Simulation summary

compound  space group  system  lab value  theory  remark  result
WIr  Cmmm  -  -  MGGAC  -  density of states within about 0.2 eV of the Fermi level 0.707 states/eV per atom; mean Fermi velocity 4.068 10⁵ m/s
LiOsAs2O6  R3  -  -  SevenNet-0 (machine-learned potential)  -  elastic constant C11 77.97 GPa; elastic constant C12 39.67 GPa; elastic constant C13 9.68 GPa; elastic constant C33 56.90 GPa; elastic constant C44 -2.78 GPa
CAl4Br6O  R3m  on the lattice of CAl4Cl6O  -  LDA  doubtful: this method may have relaxed the cell to another structure than the given one  hole mass (harmonic mean over directions) 0.846 m_e
WPt5  P4/mmm  at 4 GPa  -  rSCAN  -  density of states within about 0.2 eV of the Fermi level 1.133 states/eV per atom
Cu3NbSeTe3  R3m  -  -  MACE-MPA-0+D3(BJ) (machine-learned potential)  -  elastic constant C44 21.80 GPa; Poisson's ratio (Hill average) 0.217; longitudinal speed of sound in a polycrystal 3.186 km/s; transverse speed of sound in a polycrystal 1.915 km/s; elastic Debye temperature 217.6 K
BaSnZr2O6  Amm2  -  -  PBEsol  -  density 6.103 g/cm³; mean distance to the nearest neighbour 2.130 Å; lattice constant a 8.282 Å; lattice constant b 5.879 Å; lattice constant c 5.974 Å; mean distance from the Sn site to its first shell of neighbours 2.150 Å
B2NSb  -  two-dimensional crystal  -  r2SCAN  -  ionization potential 4.70 eV
SnGeSe2  R-3m  +2% uniaxial strain along [11-20]  -  mBEEF  -  volume 24.8 Å³ per atom
Ba3SnO5  P-43m  -  -  LDA  doubtful: it includes the strain energy of another functional's geometry  formation energy -2.55 eV per atom
Ni3Co  P63/mmc  -1.2% biaxial strain in the (0001) plane  -  MS-B86bl  -  calculated band gap 0.00 eV
AlMoN2  Pmma  -  -  PBEsol  -  volume 9.3 Å³ per atom
FeCo15Ni4  P4/mmm  -  -  PET-OMat-S (machine-learned potential)  -  volume 10.9 Å³ per atom
C22H14N2O2S  C2/c  -  a = 19.249, b = 11.102, c = 8.547 Å (single crystal, 293.1 K, single-crystal X-ray diffraction, on the paper's own axes)  r²SCAN+D3(BJ)  -  lattice constant a 19.05 Å; lattice constant b 10.90 Å; lattice constant c 8.418 Å; density 1.463 g/cm³; mean distance to the nearest neighbour 1.175 Å; β of the conventional cell 105.8 °
Na2Ga2SeTe3  Fmm2  +2.4% biaxial strain in the (010) plane  -  PBEsol  -  calculated smallest direct gap 0.546 eV
PS3F  Pc  +2.4% biaxial strain in the (100) plane  -  HSE06+D3  -  calculated smallest direct gap 3.462 eV; hole mass (harmonic mean over directions) 1.417 m_e
C6H16B2Cl4N2  P-1  +3% biaxial strain in the (001) plane  -  r²SCAN+D3(BJ)  -  volume 10.2 Å³ per atom